bixbyite Y$_{2}$O$_{3}$ by HSE06 -> volume 14.8 Å³/atom; vs experiment: volume 14.81 Å³/atom (diffraction)
V2AlC MAX phase in P63/mmc by HSE06+D3 (remark: the same as without the splitting, since it is a metal in HSE06+D3) -> highest phonon at Γ with LO-TO splitting 753 cm⁻¹
YVO4 in I41/amd by HSE06+D3 (remark: of the electrons alone, at long wavelengths) -> refractive index 1.94, birefringence 0.173; vs experiment: refractive index 1.98 (zircon type, at 589 nm, synthetic), size of the birefringence 0.23 (tetragonal, single crystal, at 589 nm)
Ca2AlTaO6 in P21/c by RPBE -> calculated least direct gap 4.29 eV